First-principles data

Pd2Sc5H6 (#139) by DFT-r2SCAN -> formation energy -0.79 eV per atom
NbO-type tungsten mononitride by DFT-r2SCAN -> crystal density 14.29 g cm⁻³, decomposition energy (negative if stable) -14 meV atom⁻¹, E_coh 6.86 eV per atom, density of states at the Fermi energy 0.26 per eV per atom; vs lab value: WN (phase not stated): density 15940 kg/m³, or 15.94 g/cm³
MoSi2O7 (P21) by r²SCAN+rVV10 -> formation energy -2.64 eV per atom
GaMg6LiO8 (#123) by G0W0 with the Bethe-Salpeter equation (from r²SCAN) -> calculated optical bandgap at the G0W0/BSE level 5.39 eV, calculated exciton binding energy E_b accounted for in the optical band gap 0.42 eV
Zn3AgO4 (#136), double counting: following, bands: r2scan, kelvin: 600 by r²SCAN+DMFT at 600 K -> relative spectral weight of the magnetic ions at the poorer edge of that gap 0.00 %
CuCl2 (I-42d) by r²SCAN+U -> K_0 11 GPa
Sn2SiO6 (#4) by r²SCAN+rVV10 -> magnetization M 0.00 μB/atom
ZnNi5 (#59) by DFT-r2SCAN -> largest local moment 0.68 μ_B, saturation magnetic polarisation J_s 0.50 T, Fermi-level spin polarization magnitude 65 %, energy change from FM to the most stable non-FM ordering 27 meV per magnetic atom
bismuth sulfide (#166) by r²SCAN+rVV10 -> atomic volume 26.2 A^3/atom; vs lab value: Bi2S3 (Pnma): volume 25.11 Å³/atom (diffraction)
TiScMnO5 (#4) by r²SCAN+U -> atomic volume 10.9 A^3/atom
ZrVTe4 (P2/m) by r²SCAN+rVV10 -> largest local moment 2.39 μ_B, saturation magnetic polarisation J_s 0.00 T, Fermi-level spin polarization magnitude 0.00 %, energy change from FM to the most stable non-FM ordering -23 meV per magnetic atom
PdTi2BaAs4 (#2) by r²SCAN+rVV10 -> calculated VBM–CBM gap 0.00 eV
Ti4As3 (#220), (310) face by DFT-r2SCAN -> γ_surf 1.32 J/m²
SrHfSnS5 (C2/c) by DFT-r2SCAN -> magnetization M 0.00 μB/atom
VTa2N5 (#36) by DFT-r2SCAN -> atomic volume 12.2 A^3/atom
La2PtAs2 (P63/mmc) by DFT-r2SCAN -> magnetization M 0.00 μB/atom
Mo5S16 (#1) by r²SCAN+rVV10 -> crystal density 3.56 g cm⁻³, decomposition energy (negative if stable) 37 meV atom⁻¹, E_coh 4.44 eV per atom
Fe5Nb2Zr (#160), double counting: fixed, bands: pbesol, kelvin: 600 by PBEsol+DMFT at 600 K with a fixed double counting -> relative DMFT spectral weight of the magnetic ions at the poorer gap edge (taken as 0 for no gap or a gap set by a wide band) 0.00 %
Hf4Pd (I4/mmm) by DFT-PBEsol -> shear modulus of elasticity 50 GPa, Young's modulus 131 GPa
Fe2NiSiO6 (#67) by r²SCAN+U -> crystal density 4.74 g cm⁻³, decomposition energy (negative if stable) 169 meV atom⁻¹
Al3MnTi12 (#187), double counting: fixed, bands: pbesol, kelvin: 600 by PBEsol+DMFT at 600 K with a fixed double counting, paramagnetic -> energy gap from paramagnetic DMFT 0.0 eV, DMFT local moment m_loc on long timescales 3.03 μ_B, DMFT instantaneous local magnetic moment 3.34 μ_B
Cu5GaO4 (P4/mmm) by DFT-r2SCAN -> crystal density 6.79 g cm⁻³, decomposition energy (negative if stable) 313 meV atom⁻¹, E_coh 3.97 eV per atom, density of states at the Fermi energy 0.31 per eV per atom
SnPbRb2 (#15) by r²SCAN+rVV10 -> K_0 11 GPa
GaF3 (R-3c) by AFQMC on cohesion (with the RPA's size correction) -> AFQMC cohesive energy 4.25 eV per atom, fraction of the cohesive energy due to electron correlation 29 %; vs lab value: cohesive energy 4.35 eV per atom (heats of formation)
V7O12 (#161) by r²SCAN+U -> atomic volume 10.5 A^3/atom
TaAuO4 (#24) by DFT-r2SCAN -> formation energy -1.72 eV per atom
WAsO4 (#12) by r²SCAN+rVV10 -> calculated smallest direct band-gap energy E_g,dir 1.04 eV
ferric oxide (#12) by r²SCAN+U -> crystal density 4.85 g cm⁻³, decomposition energy (negative if stable) 46 meV atom⁻¹; vs lab value: Fe2O3 (hexagonal, R-3c): density 5.24 g/cm³
ReSn4Na15O18F2 (#3) by DFT-r2SCAN -> electronic part of the relative permittivity at the r²SCAN level 3.18
Sn2Pd6Ge (#62) by DFT-r2SCAN -> calculated VBM–CBM gap 0.00 eV
Ca2CuTaO6 (P21/c) by DFT-r2SCAN -> largest local moment 1.02 μ_B, saturation magnetic polarisation J_s 0.00 T, energy change from FM to the most stable non-FM ordering -48 meV per magnetic atom
RuBi3O7 (#20) by DFT-r2SCAN -> formation energy -1.24 eV per atom